DFT results

A free-standing 2D crystal of MoSe2 was studied in HSEsol, where its ionization potential equals 5.79 eV. In the lab, SnO2 (rutile, P42/mnm) shows an ionisation energy of 8.5 eV. Within HSE06@PBE, the (100) surface of α-PbO2-type SnO2 in Pbcn (4.8 Å film) is found to have an ionization potential of 9.20 eV. The (010) facet of GeSiO4 in P21/c (4.3 Å thick film) was studied in vdW-DF-cx, where its ionization potential equals 8.78 eV. Within DFT (PBE), the (10-10) facet of Sn3SeTe2 in P-3m1 (7.6 Å thick film) is found to have an ionization potential of 4.46 eV. A free-standing 2D crystal of Sn2ZrHfS8 in Pm (1L) was studied in rev-vdW-DF2, where its ionization potential equals 6.76 eV. Within r2SCAN meta-GGA, the (001) facet of GaLiO2 in I41/amd (4.3 Å thick film) is found to have an ionization potential of 6.00 eV. Within r2SCAN meta-GGA, the (11-20) surface of Ga2AlAs3 in P3m1 (6.0 Å film) is found to have an ionization potential of 5.40 eV. A free-standing 2D crystal of BiSb5Te9 in Cm (2L) was studied in PBE+D3(BJ), where its ionization potential equals 4.69 eV. The (010) facet of ScYO3 in P21/m (7.5 Å thick film) was studied in r2SCAN meta-GGA, where its ionization potential equals 5.03 eV. Within DFT (PBE), the (110) surface of Cs2NaScF6 in Fm-3m (12.1 Å film) is found to have an ionization potential of 7.40 eV. The (001) facet of high-temperature clinoenstatite (MgSiO3) in C2/c (7.4 Å thick film) was studied in HSE06@PBE, where its ionization potential equals 7.27 eV. A free-standing 2D crystal of TiS3 in P21/m (1L) was studied in rVV10, where its ionization potential equals 5.54 eV. The (100) surface of Sr2FeO3Cl in P4/nmm (3.9 Å film) was studied in DFT (PBEsol) (remark: not the ground state), where its ionization potential equals 4.48 eV. A free-standing 2D crystal of SnGeSe4 was studied in PBE+D3(BJ), where its ionization potential equals 5.72 eV. A sheet of Ge2Sb4SeSTe6 was studied in DFT (PBEsol) (remark: doubtful), where its ionization potential equals 4.38 eV. The (11-20) facet of ZnCd2Te3 in P3m1 (4.6 Å thick film) was studied in AM05, where its ionization potential equals 5.45 eV. The (010) facet of LiNaH4N2 in Fdd2 (8.4 Å thick film) was studied in HSEsol, where its ionization potential equals 5.00 eV. A free-standing 2D crystal of W2SeTe3 in Pm (1L) was studied in PBE+D3(BJ) (remark: doubtful), where its ionization potential equals 4.42 eV. The (11-20) facet of AlAuO2 in R-3m (4.3 Å thick film) was studied in DFT (PBEsol), where its ionization potential equals 4.79 eV. A sheet of InAlSeTe was studied in PW91 (remark: doubtful), where its ionization potential equals 5.01 eV. A free-standing 2D crystal of Li2TeO3 in C2/c (1L) was studied in PBE+D3(BJ), where its ionization potential equals 5.44 eV. Within vdW-DF-cx, a sheet of In2SeS in P-3m1 (1 layer) (remark: doubtful) is found to have an ionization potential of 6.38 eV. Within revPBE+D3(BJ), the (100) facet of beta-Ga2O3 (17.9 Å thick film) is found to have an ionization potential of 7.00 eV. The (10-10) facet of wurtzite MgTe in P63mc (4.0 Å thick film) was studied in HSE06@PBE, where its ionization potential equals 6.30 eV. The (11-20) surface of In2GaAlP4 in P3m1 (8.1 Å film) was studied in DFT (PBE), where its ionization potential equals 5.54 eV. A free-standing 2D crystal of SnGeS2 in Pmc21 (4L) was studied in rev-vdW-DF2 (remark: doubtful), where its ionization potential equals 5.17 eV. Within RPBE, a sheet of W2Se3S in Cm (1 layer) (remark: doubtful) is found to have an ionization potential of 5.19 eV. Within DFT (PBEsol), the (010) surface of Na2PbO2 in P212121 (10.1 Å film) is found to have an ionization potential of 4.00 eV. The (110) facet of NaKSe in F-43m (10.3 Å thick film) was studied in PBE+D3(BJ), where its ionization potential equals 3.47 eV. Within DFT (PBE), the (11-20) facet of Bi2AlGa in P3m1 (11.2 Å thick film) is found to have an ionization potential of 4.35 eV. Within WC, a free-standing 2D crystal of H5As3O10 in P-1 (1L) is found to have an ionization potential of 7.74 eV. In the lab, MgO (Fm-3m) shows an ionisation energy of 6.7 eV (MIES). Within DFT-LDA, the (001) facet of MgO in Fm-3m (4.2 Å thick film) is found to have an ionization potential of 5.57 eV.